DFT results

[GFN1-xTB (tight binding)] In₅P₄As (space group I4̄m2): lowest zone-center optical phonon frequency (negative if imaginary) = 32.61 cm⁻¹
[HSE] monteponite (CdO), [001] axis strained uniaxially by -2.4%: calculated band gap = 0.82 eV [observed: unstrained CdO (Fm-3m): band gap 0.8 eV]
[BEEF-vdW] MoRu₂Si (space group P4/mmm): ΔH_f = -0.36 eV/atom
[r2SCAN+D3(BJ)] Cu₂Ga₃ (space group P3̄m1): near-Fermi-level density of states (DOS, window half-width ≈ 0.2 eV) = 0.356 states/eV per atom
[r2SCAN+rVV10] GeO (space group Pmn21): average volume per atom = 15.3 Å^3/atom
[r²SCAN] BaZnOS (space group P6₃mc): ΔH_f = -2.00 eV/atom
[r2SCAN+rVV10] RuBr₃ (space group C2/m): average distance from the Ru site to its 6 nearest neighbors = 2.502 Å
[r²SCAN] Ba2WO5 (space group Pnma) (remark: without LO-TO splitting): ω_max(Γ) = 842 cm⁻¹